compound; space group; functional; remark; formation energy [eV/atom]; experimental value
In3AlP2As2; C2; rVV10; doubtful: it includes the strain energy of another functional's geometry; -0.28; -
W2ZnSi3; P4mm; mBEEF; -; 0.02; -
DyRuSi3; I4mm; PBEsol; -; -0.73; -
Ca2IrInN; P4/mmm; HSE06; -; -0.52; -
MoRh2Cu; Pmmm; mBEEF; -; -0.14; -
InAu2Sb; R-3m; WC; -; -0.08; -
Zr3Ge; Pm-3m; r²SCAN+rVV10; -; -0.42; -
GaB2As3; P3m1; r2SCAN; -; -0.03; -
BaSrInGaAl2; Imm2; PET-OMat-S (machine-learned potential); -; -0.36; -
InGaAl2Sb3As; Cm; PET-OMAD-S (machine-learned potential); -; -0.14; -
Ti2AuAg3; P4mm; r²SCAN+rVV10; -; -0.10; -
AgYAl; P6_3/mmc; LDA; -; -0.48; -
YScCuIn; F-43m; TPSS; -; -0.31; -
Ni5Al4Si; P4/mmm; SevenNet-0 (machine-learned potential); -; -0.62; -
BaLaZn2Si2; P-3m1; PBEsol; -; -0.53; -
Pb5SeTe4; C2/m; HSE06; -; -0.49; -
MgSiP2; Cm; vdW-DF2; -; -0.48; -
PtNiSi2; Pmn21; rSCAN; doubtful: it includes the strain energy of another functional's geometry; -0.55; -
Cs2ScBiTe4; P2/m; HSE06; -; -1.06; -
Nb2CSi; Pmm2; HSE06; -; -0.24; -
CsO4Br; F-43m; r2SCAN; doubtful: two programs disagree under PBEsol; -0.46; -
BeMg3S2Se2; R3m; PBEsol; -; -1.17; -
Ba3Fe2PbS9; P-3m1; HSE06; -; -0.95; -
AsSe2S3F; P1; BEEF-vdW; doubtful: it relaxed to a cell whose proportions differ from the given one's by over 8%; -0.40; -
RuCuAl; Fmmm; HSE06; -; -0.09; -
Ti4WRu3; I4/mmm; LDA+SOC; doubtful: it includes the strain energy of another functional's geometry; -0.51; -
marcasite-type NiSe2; -; OFR2; -; -0.30; NiSe2 (Pa-3): formation enthalpy -108.9 kJ/mol (298 K, quoted from Gmelin's Handbook of Inorganic Chemistry)
VPt2Al; Fm-3m; AM05; -; -0.57; -
HfTi2N; Cmmm; r2SCAN; -; -1.13; -
SrCaZr2O6; Pmc21; r2SCAN; -; -3.59; -
RbNa2CuS2; I4/mmm; PBEsol; -; -0.88; -
V3Ag; Pm-3n; AM05; doubtful: it includes the strain energy of another functional's geometry; 0.26; -